DFT results

With PBEsol, we obtain for cubic BO4P (F-43m) a lowest optical phonon at the zone centre (negative if imaginary) of -175.2 cm⁻¹, a mean electronic relative permittivity of 2.288, a long-wavelength refractive index (mean over directions) of 1.513 and a birefringence (extraordinary less ordinary index) of 0.000. Experiment gives BO4P (I-4) a size of the birefringence of 0.0056 (at 589 nm). Experiment gives BO4P (quartz type, P3121) a refractive index of 1.642 (at 589 nm). Experiment gives BO4P (tetragonal I-4) an electronic permittivity of 2.7 (single crystal, in the basal plane, 300 K, FTIR reflectivity). With r2SCAN, we obtain for Sr2SiO4 (P21/m) a lowest optical phonon at the zone centre (negative if imaginary) of 16.17 cm⁻¹, a mean electronic relative permittivity of 2.934 and a long-wavelength refractive index (mean over directions) of 1.713. In the lab, Sr2SiO4 (monoclinic, P21/c) shows a refractive index of 1.758 (at 589 nm, greatest principal value). With r2SCAN, we obtain for SrLiIn4Pd2 (Immm) a lowest optical phonon at the zone centre (negative if imaginary) of 73.75 cm⁻¹. With r2SCAN, we obtain for PtAu2 (C2/m) (-2.4% uniaxial strain along [100]) a lowest optical phonon at the zone centre (negative if imaginary) of 69.15 cm⁻¹. With MEAM (force field), we obtain for L12 Al3Ti a lowest optical phonon at the zone centre (negative if imaginary) of 224.1 cm⁻¹. With PBEsol, we obtain for tetragonal AgCuMgSnTe4 (I-4) (under uniaxial strain of -1% in the [001] direction) a lowest optical phonon at the zone centre (negative if imaginary) of 33.18 cm⁻¹. With r2SCAN+rVV10, we obtain for trigonal Ge2MnSeTe2 (P3m1) (remark: not the ground state) a lowest optical phonon at the zone centre (negative if imaginary) of 46.93 cm⁻¹. With r2SCAN, we obtain for tetragonal Ag2BaMgSi (I-4m2) (cell parameters taken from BaMgAg2Al) a lowest optical phonon at the zone centre (negative if imaginary) of 59.28 cm⁻¹. With r2SCAN, we obtain for rhombohedral Ge3N8PbSi2 (R3m) a lowest optical phonon at the zone centre (negative if imaginary) of 142.9 cm⁻¹, a mean lattice thermal conductivity at 300 K of 13.28 W/(m K), a lattice thermal conductivity across the c axis at 300 K of 13.22 W/(m K), a lattice thermal conductivity along the c axis at 300 K of 13.38 W/(m K) and a mean lattice thermal conductivity at 300 K with a single isotope of each element of 13.52 W/(m K). Calculations on Sc2ZrIn (P4/mmm) with PBEsol yield a lowest optical phonon at the zone centre (negative if imaginary) of 106.0 cm⁻¹. With HSEsol, we obtain for orthorhombic C2Ta2Ti (Immm) (cell parameters taken from HfTa2C2) a lowest optical phonon at the zone centre (negative if imaginary) of 138.0 cm⁻¹. With PBEsol, we obtain for Ti2Ir (I4/mcm) (on the lattice of Zr2Ir) a lowest optical phonon at the zone centre (negative if imaginary) of 71.00 cm⁻¹. With SevenNet-l3i5 (machine-learned potential), we obtain for hexagonal CaO3Pd (P6322) a lowest optical phonon at the zone centre (negative if imaginary) of 98.60 cm⁻¹. Calculations on monoclinic I2MoO2 (C2/c) (pressure: 6 GPa) with r2SCAN+rVV10 yield a lowest optical phonon at the zone centre (negative if imaginary) of 49.77 cm⁻¹. Calculations on tetragonal ordered Cd0.25Hg0.5Zn0.25Te (P-4m2) with Stillinger-Weber (force field) yield a lowest optical phonon at the zone centre (negative if imaginary) of 36.81 cm⁻¹. Calculations on orthorhombic Li2Se (Fdd2) with r2SCAN yield a lowest optical phonon at the zone centre (negative if imaginary) of 46.96 cm⁻¹, a mean electronic relative permittivity of 4.357 and a long-wavelength refractive index (mean over directions) of 2.087. Calculations on hexagonal GeMn2 (P63/mmc) (strained +4.5% in shear between [0001] and [11-20]) with HSE06 (remark: doubtful) yield a lowest optical phonon at the zone centre (negative if imaginary) of 74.02 cm⁻¹. Calculations on Ba3CaS4 (P4/mmm) (on the lattice of Ba3CaSe4) with PBEsol yield a lowest optical phonon at the zone centre (negative if imaginary) of -74.92 cm⁻¹, a mean electronic relative permittivity of 4.816, a long-wavelength refractive index (mean over directions) of 2.195 and a birefringence (extraordinary less ordinary index) of 0.001. With PBEsol, we obtain for NaAl2S3I (Cm) a lowest optical phonon at the zone centre (negative if imaginary) of 35.75 cm⁻¹, a mean electronic relative permittivity of 4.071 and a long-wavelength refractive index (mean over directions) of 2.018. Calculations on hexagonal AlGaPd (P-6m2) with PBEsol yield a lowest optical phonon at the zone centre (negative if imaginary) of 44.20 cm⁻¹. Calculations on trigonal Mg2Pb3Se3Te3Zn (P31m) with PET-MAD-S 1.6 (machine-learned potential) yield a lowest optical phonon at the zone centre (negative if imaginary) of 39.62 cm⁻¹. Calculations on tetragonal CuN2Sb (I-42d) with PBEsol (remark: metallic, and in good metals electrons carry most of the heat; the lattice part leaves out scattering by electrons, so may be too high) yield a lowest optical phonon at the zone centre (negative if imaginary) of 74.39 cm⁻¹, a mean lattice thermal conductivity at 300 K of 5.225 W/(m K), a lattice thermal conductivity across the c axis at 300 K of 4.827 W/(m K), a lattice thermal conductivity along the c axis at 300 K of 6.021 W/(m K) and a mean lattice thermal conductivity at 300 K with a single isotope of each element of 5.243 W/(m K). With HSE06, we obtain for orthorhombic ordered K0.5Li0.5CuBr2 (I222) (under uniaxial strain of -0.5% in the [010] direction) a lowest optical phonon at the zone centre (negative if imaginary) of 32.49 cm⁻¹. Calculations on Ta3Cr (P4/mmm) (-1% biaxial strain in the (100) plane) with r2SCAN yield a lowest optical phonon at the zone centre (negative if imaginary) of 92.20 cm⁻¹. With r2SCAN, we obtain for VGaO3 (R-3) (on the lattice of VAlO3) a lowest optical phonon at the zone centre (negative if imaginary) of 191.8 cm⁻¹. Calculations on monoclinic CsHS (P21/m) with PBEsol (remark: doubtful: two programs disagree under PBEsol) yield a lowest optical phonon at the zone centre (negative if imaginary) of 14.38 cm⁻¹. With Stillinger-Weber (force field), we obtain for orthorhombic ordered Cd0.2Zn0.8Se0.8Te0.2 (Imm2) (pressure: 1 GPa) a lowest optical phonon at the zone centre (negative if imaginary) of 49.24 cm⁻¹. Calculations on orthorhombic Co5Ge4NiPd2 (Fmm2) with SevenNet-0 (machine-learned potential) yield a lowest optical phonon at the zone centre (negative if imaginary) of 31.66 cm⁻¹. With PET-OMat-S (machine-learned potential), we obtain for Pt4Pd3Si (I4/mmm) a lowest optical phonon at the zone centre (negative if imaginary) of 62.71 cm⁻¹. Calculations on tetragonal MoNbTiZn (P4mm) with HSE06 yield a lowest optical phonon at the zone centre (negative if imaginary) of 132.8 cm⁻¹. With PBEsol, we obtain for β-Ga2O3 (C2/m) (+3% biaxial (010) strain at constant perpendicular cell length) a lowest optical phonon at the zone centre (negative if imaginary) of 103.1 cm⁻¹, a mean electronic relative permittivity of 4.352 and a long-wavelength refractive index (mean over directions) of 2.086. Experiment gives unstrained Ga2O3 (C2/m) a refractive index of 1.93. Experiment gives unstrained Ga2O3 (β, C2/m) an electronic permittivity of 3.53. Calculations on Cd2PbS2Te (I-4m2) (on the lattice of Cd2HgS2Te) with r2SCAN yield a lowest optical phonon at the zone centre (negative if imaginary) of -39.64 cm⁻¹.